DFT results

According to SCAN+rVV10, a neutral carbon interstitial defect in MoPt2SiGe2 (Pmc21) (simulation box of 24 atoms) has a density of states within about 0.4 eV of the Fermi energy of 0.266 states/eV per atom.

According to vdW-DF-cx, a neutral boron interstitial defect in Ba-Ca-Pd compound BaCa3Pd (Pm-3m) (vs. pure elements, 40 atoms/cell) (remark: doubtful: it includes the strain energy of another functional's geometry) has a formation energy of 1.4 eV.

At the r2SCAN level, copper-site beryllium (site 1 of 2) in Cu3AsSe4 (I-42m) (sublattice concentration 1/12) shows a unit-cell parameter a of 5.550 Å, a c-axis lattice parameter of 11.08 Å, an average distance from the impurity site to the 4 nearest atoms of 2.250 Å and a per-atom volume change ΔV/V0 of -0.407 %.

According to HSE06, the (0001) surface of Ag2ZrCl6 (R-3) (17.5 Å film) has a surface formation energy of 0.0 J/m2.

According to LDA, Zn substituting for B in CuBS2 (I-42d) (1 in 10) (remark: doubtful: it includes the strain energy of another functional's geometry) has a substitutional energy of 0.1 eV.

According to LDA, Mo4MnB2Si (Fmmm) (remark: not the ground state) has a density of states within about 0.4 eV of the Fermi energy of 0.618 states/eV per atom, a spin polarisation near the Fermi level of 15.05 % and a maximum spin magnetic moment on a single atom of 2.221 μB.

According to BEEF-vdW, the (110) surface of Ti-W-Co compound Ti4WCo3 (P4/mmm) (6.4-Å-thick slab) has a density of states within about 0.2 eV of the Fermi energy of 1.104 states/eV per atom.

At the r2SCAN level, the Co-Cu-Au-Sn compound CoCuAu4Sn8 (P-1) shows an average distance d_avg from Cu to the 8 nearest atoms of 2.702 Å.

At the PBEsol level, the Ta-Ru-Fe compound TaRu2Fe (Fm-3m) shows a density of states within about 0.2 eV of the Fermi energy of 0.653 states/eV per atom, a ⟨vF⟩ of 3.240 10⁵ m/s, a spin polarisation near the Fermi level of -20.36 % and a maximum spin magnetic moment on a single atom of 3.131 μB.

At the PBEsol+DMFT level, the (001) surface of Nb-Au compound NbAu2 (Cmcm) (4.8-Å-thick slab) shows a largest paramagnetic-state d-shell local moment at long times of 0.099 μB, a highest instantaneous on-site magnetic moment of the d electrons of 1.778 μB and a mass enhancement m*/m of 1.110.

At the r2SCAN level, iron-site nickel (site 2 of 2) in Fe-Pt-Pd compound Fe4Pt5Pd (P4/mmm) (doped with 12.5% nickel) shows a density of states within about 0.4 eV of the Fermi energy of 0.701 states/eV per atom, a spin polarisation near the Fermi level of -42.62 %, a total magnetization of the cell of 27.44 μB and a maximum spin magnetic moment on a single atom of 3.419 μB.

According to r2SCAN, the (010) surface of La-In compound La3In2 (Immm) (11.1-Å-thick slab) has a work function of 4.0 eV.

At the PBEsol level, ordered Hf0.2Ti0.8Zn (P4/mmm) shows a calculated band gap of 0.0 eV.

According to PBEsol, Cs2Ga2As2O(110) surface (C2/m) (7.6-Å-thick slab) has a surface formation energy of 0.4 J/m2.

According to r2SCAN, the Sc-Ni-Ag compound ScNi2Ag (P4/mmm) has a density of states within about 0.4 eV of the Fermi energy of 0.398 states/eV per atom.

According to LDA, Y4As3Te (P63/mmc) has a density of states within about 0.4 eV of the Fermi energy of 0.259 states/eV per atom.

At the N12 level, the (10-11) surface of SrAg2Te2 (P-3m1) (10.6 Å film) (remark: doubtful: it includes the strain energy of another functional's geometry) shows a surface formation energy of 0.1 J/m2.

At the HSE06 level, the (110) surface of Hf2RuZn (P4/mmm) (6.8 Å film) shows a calculated band gap of 0.0 eV.

According to GAM, the (100) surface of Fe-Pd-Al compound Fe2Pd8Al (C2/m) (13.2-Å-thick slab) (remark: doubtful: it includes the strain energy of another functional's geometry) has a surface formation energy of 1.6 J/m2.

According to SevenNet-l3i5+D3(BJ) (machine-learned potential), TiO2-II (Pbcn) has a volume per atom of 10 Å³/atom. In the lab, TiO2 (P42/mnm) shows a volume of 10.41 Å³/atom (diffraction).

According to HISS, the (100) surface of Co-Pd-Ni compound CoPdNi (C2/m) (10.6-Å-thick slab) has a calculated band gap of 0.0 eV.

According to PBEsol, a neutral Co vacancy in FeCoAs4 (P2/m) (24-atom cell, from the pure elements) has a formation energy of 2.4 eV.

According to r2SCAN+rVV10+SOC, the Ti-Mn-Ga compound Ti3Mn8Ga (P3m1) has a density of states within about 0.4 eV of the Fermi energy of 1.034 states/eV per atom.

According to DSH, SiN2 (Pa-3) has a calculated max. energy gap near EF of 7.495 eV and a calculated E_gap (HOMO-LUMO) of 7.495 eV.

At the HSE06 level, AgBiOSe(101) surface (P4/nmm) (7.3-Å-thick slab) shows a calculated smallest valence-to-conduction band gap at the same k-point of 1.052 eV.

According to HSE06, indium-site aluminum in wolframite InNbO4 (sublattice concentration 1/4) (remark: doubtful: it includes the strain energy of another functional's geometry) has a substitutional energy of -2.9 eV.

According to MACE-MPA-0 (machine-learned potential), a neutral native scandium interstitial in scandium nickel chloride (Sc7NiCl12) (R-3) (vs. pure elements, 40 atoms/cell) has a formation energy of 0.9 eV.

According to r2SCAN, Nb2PtGa3 (P63/mmc) has a density of states within about 0.4 eV of the Fermi energy of 0.362 states/eV per atom.

According to LDA, a neutral H interstitial in VAu4 (Fmmm) (30-atom cell, V-rich) (remark: doubtful: it includes the strain energy of another functional's geometry) has a formation energy of 0.2 eV.

At the LDA level, the (110) surface of silver tin selenide (AgSn4Se5) (I4/m) (13.0-Å-thick slab) shows a work function of 4.7 eV.

According to r2SCAN, a neutral aluminum monovacancy in strontium aluminum niobium oxide (SrAlNbO5) (C2/c) (simulation box of 32 atoms) has an average displacement of first-nearest-neighbor atoms away from the defect site of 0.265 Å and a largest host-atom relaxation distance of 0.529 Å.

At the HISS level, a slab model of the (100) surface of Sr-Mg-Pd compound SrMgPd (≈8-Å-thick layer) shows a work function of 3.6 eV.